Computed values

Within WC, TlSnSbBr6 [P312] (under biaxial strain of -3.6% in the (0001) plane) is found to have a theoretical smallest direct gap of 1.870 eV.
YAl2GaN4 [Cmmm] was studied in DFT-r2SCAN, where its theoretical smallest direct gap equals 2.818 eV.
As measured, SnO2 (P42/mnm) has a band gap of 3.5 eV (approximate). anatase-type SnO2 was studied in DFT-HSE06, where its theoretical smallest direct gap equals 3.807 eV.
Within HSE06@PBE, Ga4P3F3 [Cm] is found to have a theoretical smallest direct gap of 2.895 eV.
Within DFT-HSE06, C4H7BrINO2 [Cc] is found to have a theoretical smallest direct gap of 3.724 eV and a hole mass (harmonic mean over directions) of 4.078 m_e.
Within DFT-HSE06, KAlSTe [I2_12_12_1] is found to have a theoretical smallest direct gap of 3.857 eV.
Within DFT-HSE06, antiperovskite Ca3SnO is found to have a theoretical smallest direct gap of 0.451 eV.
Mg2SnZnO4 [P2/m] (under an applied pressure of 16 GPa) was studied in DFT-r2SCAN, where its theoretical smallest direct gap equals 1.183 eV.
Within GW (G₀W₀@PBE), TiSi3O8 [P2/m] (under biaxial strain of +1.5% in the (001) plane) is found to have a theoretical smallest direct gap of 3.327 eV.
SnGeIn2O5 [P3m1] was studied in DFT-HSE06, where its theoretical smallest direct gap equals 1.208 eV and its median energy of the optical transitions equals 4.630 eV.
Within rMS-RPBEl, BaTi2PbO6 [P4/mmm] is found to have a theoretical smallest direct gap of 2.244 eV.
Experiment gives Hf3N4 (I-43d) a band gap of 1.8 eV (at an unstated temperature, by x-ray absorption and emission). cubic Hf3N4 [I-43d] was studied in QSGW, where its theoretical smallest direct gap equals 2.057 eV.
NaAgO2 [Cmcm] was studied in HLE17, where its theoretical smallest direct gap equals 1.136 eV.
Within DFT-HSE06, Ca6HfS8 [Fm-3m] (+3% uniaxial deformation along [111], cell otherwise fixed) is found to have a theoretical smallest direct gap of 3.303 eV, a hole mass (harmonic mean over directions) of 0.679 m_e, an energy relative to the unstrained cell of 5.917 meV/atom and a uniaxial stress, positive in tension of 2.751 GPa.
Within M06, beta-acetonitrile (C2H3N) [Cmc2_1] (+1.5% [010] uniaxial strain) is found to have a theoretical smallest direct gap of 9.204 eV.
Measurements on Li2MgSnSe4 (orthorhombic diamond-like, Pmn21) find a band gap of 2.62 eV (powder, 300 K, UV-vis-NIR diffuse reflectance). Within DFT-PBEsol, Li2MgSnSe4 [I-4] is found to have a theoretical smallest direct gap of 1.776 eV.
Within SCAN, CaCdOS [P6_3mc] (+1.5% uniaxial deformation along [0001], cell otherwise fixed) (remark: doubtful: the pseudopotential, basis or grid may have caused an error) is found to have a theoretical smallest direct gap of 2.102 eV.
Within N12-SX, SnPSe [Pnna] (under biaxial strain of -1% in the (001) plane) is found to have a theoretical smallest direct gap of 2.259 eV.
Within evGW0@r2SCAN, ordered Si0.5Ge2.5N4 [Pm] (under +1.8% shear between [001] and [010]) is found to have a theoretical smallest direct gap of 4.833 eV.
Within HSE12, Li3SeH [Pm-3m] is found to have a theoretical smallest direct gap of 5.431 eV.
As measured, MoO3 (orthorhombic alpha-MoO3, Pnma) has a smallest direct gap of 3.2 eV (nanostructure, diffuse reflectance spectroscopy). Within DFT-HSE06, MoO3-II (-1.5% [100] uniaxial strain) is found to have a theoretical smallest direct gap of 3.861 eV.
Within r2SCAN+D3(BJ)-ATM, ordered WS1.5Se0.5 [R3m] (R3m ordered phase, 20% dissimilar pairs) is found to have a theoretical smallest direct gap of 1.127 eV.
Within DFT-HSE06, NaBiZr2O6 [C2/m] is found to have a theoretical smallest direct gap of 4.383 eV and a hole mass (harmonic mean over directions) of 1.541 m_e.
K3VTe4 [I-43m] was studied in evGW@r2SCAN, where its theoretical smallest direct gap equals 2.604 eV.